formula	space group	case	experiment	method	remark	result
Na2HgO2	-	(110) film, about 7 Å thick, with Ca for the outermost Hg	-	PBE+D3(BJ)	-	electron affinity 1.7 eV
ordered AlAs₀.₅P₀.₅	P-4m2	-	-	PBEsol	-	volume 22 Å³/atom
MgZnO2	Pmn21	N substituting for O (next to 1 Mg and 3 Zn), under +1% of biaxial strain in the (001) plane ({100} on the underlying tetragonal axes), 12.5% N	Mg0.5Zn0.5O (alloy): band gap = 4.5 eV (film)	PBEsol	-	calculated widest gap near the Fermi level 1.101 eV; calculated gap between filled and empty levels 0.000 eV
L12 Co₃Al (111) surface	-	film thickness 6.1 Å	-	MACE-MPA-0 (machine-learned potential)	-	surface energy 1.9 J/m2
wurtzite ZnSe	-	arsenic at the selenium position, +2% (0001) epitaxial strain, dopant fraction 1/18	undoped ZnSe (wurtzite, P63mc): band gap = 2.8 eV (0 K, direct)	HSE06	-	calculated widest gap near the Fermi level 1.641 eV; calculated gap between filled and empty levels 0.152 eV; largest spin moment on one atom 0.171 μB
RbAlHf₂S₄O₂	Cmmm	-	-	mBJ	-	electron effective mass 0.35 m_e
RuNiCu	I4mm	-	-	MACE-MPA-0 (machine-learned potential)	-	lowest optical phonon at the zone centre (negative if imaginary) 137.3 cm⁻¹
WMo₂S₃Se₃	Cm	-	-	r2SCAN+rVV10	doubtful	electron effective mass 0.55 m_e
ordered In₀.₅Ga₀.₅Sb (010) surface	Cm	film thickness 14.1 Å	bulk In0.5Ga0.5Sb (alloy, F-43m): band gap = 0.43 eV	PBEsol	-	calculated band gap 0.0 eV
K₄CuAlF₈	C2/m	oxygen at the fluorine position (site 5 of 5), doped with 6.25% oxygen	-	PBEsol+D3(BJ)	doubtful	calculated widest gap near the Fermi level 2.136 eV
ordered W₀.₅Mo₀.₅Si₂	P4/mmm	-	-	optB88-vdW	doubtful: it includes the strain energy of another functional's geometry	formation energy -0.2 eV/atom
MnBi₂Se₂Te₂	R3m	2D sheet, 2-layer	-	PBE+D3(BJ)	-	largest spin moment on one atom 4.208 μB
ordered Ta₀.₂₅Nb₀.₇₅Ru	Cmmm	-	-	PET-MAD-S 1.6 (machine-learned potential)	-	shear modulus (Hill average) 65.28 GPa; Young's modulus (Hill average) 177.1 GPa
WSeS	C2/m	-	-	r2SCAN+D3(BJ)	-	lattice constant a 26.20 Å; lattice constant b 3.231 Å; lattice constant c 5.585 Å; density 8.445 g/cm³; mean distance to the nearest neighbour 2.443 Å; β of the conventional cell 101.2 °
In₅Sb₃	I4/mmm	-	-	r²SCAN	-	bulk modulus 46 GPa
RbKRhF₆	F-43m	neutral fluorine self-interstitial, 36-atom supercell	-	PBEsol	doubtful	density of states within about 0.4 eV of the Fermi level 0.465 states/eV per atom; spin polarisation near the Fermi level -75.05 %
MnP-type IrSi	Pnma	-	a = 5.558, b = 3.211, c = 6.273 Å (diffraction, on the paper's own axes), density = 13.065 g/cm³ (X-ray)	PBE	-	lattice constant a 5.572 Å; lattice constant b 3.286 Å; lattice constant c 6.300 Å; density 12.68 g/cm³; mean distance to the nearest neighbour 2.425 Å; shortest distance between two atoms 2.425 Å
ordered W₀.₅Mo₀.₅SSe	P3m1	neutral missing selenium atom (next to 3 W), 24-atom supercell	W0.5Mo0.5SSe (alloy, P63/mmc): optical gap = 1.74 eV (nanostructure, UV-Vis absorbance)	GFN1-xTB (tight binding)	-	calculated widest gap near the Fermi level 0.221 eV; calculated gap between filled and empty levels 0.221 eV
Na₂CdSiO₄	Pmm2	-	-	PBEsol	-	electron effective mass 0.27 m_e
TaWS4	Cm	sheet, 1 layer	-	r2SCAN+D3(BJ)-ATM	-	formation energy -1.1 eV/atom
CaGa₄O₇	C2/c	neutral missing gallium atom (site 1 of 2), supercell size: 24 atoms, reference: pure elements	-	PBE	doubtful	formation energy 9.4 eV
CsO₃Cl (100) surface	Pmn2₁	film thickness 6.6 Å	-	PBE	-	surface energy 0.1 J/m2
Cu2Al3	-	(010) film, about 9 Å thick ({331} on the underlying cubic axes), with Mg for the outermost Al	-	RPBE	-	density of states within about 0.2 eV of the Fermi level 0.411 states/eV per atom
ordered W₀.₂₅Mo₀.₇₅S₁.₅Te₀.₅	Pm	-	-	PBE+D3(BJ)	-	mean distance from S to its 3 nearest neighbours 2.408 Å
tetragonal GeO₂ (110) surface	-	film thickness 15.7 Å	bulk GeO2 (rutile, P42/mnm): optical gap = 5.35 eV (direct-allowed transition)	r²SCAN	-	calculated band gap 2.2 eV
fluorite-type BaF₂ (111) surface	-	film thickness 3.6 Å	-	PBE	-	electron affinity 1.5 eV
ordered W₀.₅Mo₀.₅S₁.₇₅Se₀.₂₅	P3m1	neutral missing molybdenum atom (site 1 of 2), 36-atom supercell	-	rev-vdW-DF2	doubtful: the moment doesn't fit the electron count, so bands are partly filled on this k-mesh	net spin moment of the cell 0.780 μB; largest spin moment on one atom 0.090 μB
ordered NaTa₀.₅Nb₀.₅O₃	R3	-	-	SevenNet-0 (machine-learned potential)	-	shear modulus (Hill average) 51.35 GPa; Young's modulus (Hill average) 133.5 GPa; elastic constant C11 199.1 GPa; elastic constant C12 70.41 GPa; elastic constant C13 69.19 GPa; elastic constant C33 184.5 GPa
beta-cristobalite SiO₂	I-42d	-	SiO2 (P3221): volume = 13.03 Å³/atom (diffraction)	PET-OMat-S (machine-learned potential)	-	volume 16 Å³/atom
SnSiO4	Cmmm	-	-	PBEsol	-	volume 10 Å³/atom
Ga₃PAs₂ (100) surface	Pmn2₁	film thickness 5.9 Å	-	PBEsol+D3(BJ)	-	electron affinity 4.8 eV
Hf₂Al₃ (100) surface	Fdd2	film thickness 7.1 Å	-	r²SCAN	-	work function 4.0 eV